Simulation summary

According to r²SCAN, hexagonal MoSe₃ (P6₃22) (remark: doubtful: the cell's symmetry or starting geometry may have kept it from a lower structure) has a volume of 23.3 Å³ per atom.
At the r²SCAN level, GeSi2 (P-3m1) (+3% biaxial strain in the (0001) plane) shows a volume of 21.9 Å³ per atom.
According to DFT-LDA, monoclinic CsGaSe₂ (C2/c) (under 2 GPa) has a volume of 28.3 Å³ per atom.
According to optPBE-vdW, orthorhombic PdSe₂ (Pbca) has a volume of 21.0 Å³ per atom. Measurements on it find a volume of 21.20 Å³/atom (diffraction).